crystal	space group	case	observed	method	remark	mean atomic volume [Å^3/atom]
BaSrGe2O6	No. 123	-	-	MACE-MPA-0 (machine-learned potential)	-	12
Au2Cu2InAl	No. 187	-	-	PBE	-	16
ordered Cd0.5Hg0.5Se	No. 156	biaxial ε∥ = -1.5%, (11-20) plane	-	PET-MAD-S 1.6 (machine-learned potential)	-	29
GaBBi2	No. 156	-	-	PBE	-	27
Co	Fm-3m	-	volume 11.13 Å³/atom (291 K, diffraction)	PBEsol	-	10
vanadium	No. 229	at 6 GPa	V (Im-3m) at ambient pressure: volume 13.94 Å³/atom (diffraction)	PET-MAD-S 1.6 (machine-learned potential)	-	13
K2TaNbO6	No. 160	at 4 GPa	-	MACE-MPA-0 (machine-learned potential)	-	13
ordered Hg0.375Zn0.625S	No. 6	uniaxial strain ε = +2% along [010]	-	Stillinger-Weber (force field)	-	22
AgBS2	R3m	-	-	PBE	-	17
niobium phosphide	No. 109	at 7.5 GPa	-	PBE	-	15
WPt3	I4/mmm	-2.25% biaxial strain in the (001) plane	-	PBE	-	15
β-tin	No. 141	uniaxial strain ε = -1.6% along [110]	unstrained Sn (I41/amd): volume 27.05 Å³/atom (diffraction)	PET-OMAD-S (machine-learned potential)	-	27
BiSbSeTe2	No. 12	biaxial ε∥ = -0.8%, (100) plane	-	rev-vdW-DF2	-	32
tetragonal zinc fluoride	-	-	volume 11.55 Å³/atom (diffraction)	PBEsol	doubtful	12
Lu2CuGa8	No. 123	-	-	PBE	-	18
NbMoS4	No. 187	uniaxial strain ε = +1.5% along [11-20]	-	rev-vdW-DF2	-	19
YSc2InN4	No. 119	uniaxial strain ε = +1.6% along [110]	-	PET-OMat-S (machine-learned potential)	-	13
Ge5Si2C	P3m1	-1.5% uniaxial strain along [11-20]	-	PBEsol	-	19
Ni2Al	No. 164	uniaxial strain ε = +3% along [11-20]	-	r2SCAN	-	11
Ni2GeSi	Pmn21	-1.5% biaxial strain in the (001) plane	-	PBE	-	13
CdSn2ZnO4	No. 99	-	-	SevenNet-0+D3(BJ) (machine-learned potential)	-	16
silica	No. 46	biaxial ε∥ = -1.6%, (001) plane	unstrained SiO2 (P3221): volume 12.56 Å³/atom (298 K, diffraction)	PBEsol	-	18
NaMgAs	No. 129	uniaxial strain ε = -1% along [100]	unstrained NaMgAs (P4/nmm): volume 23.26 Å³/atom (diffraction)	PBEsol	-	23
cubic cadmium fluoride	-	biaxial ε∥ = +0.8%, (111) plane	unstrained CdF2 (Fm-3m): volume 13.03 Å³/atom (diffraction)	PBE	-	14
CaZrCo10	P6/mmm	-	-	PBE	-	13
Na2PtO6	No. 148	at 1.5 GPa	-	PBE	-	12
LiZnAsO4	I-4	-	-	PBE	-	13
Fe5Co3	No. 65	biaxial ε∥ = +1.5%, (001) plane	-	PBE	-	12
orthorhombic germanium selenide	-	-	volume 22.91 Å³/atom (diffraction)	rev-vdW-DF2	-	23
KCaPbNbO6	No. 216	-	-	PBEsol	-	14
Zr2Nb2CrC5	No. 166	-	-	revPBE	doubtful	11
FeNi2TeO6	No. 146	biaxial ε∥ = +1%, (0001) plane	-	PET-OMat-S (machine-learned potential)	not the ground state	11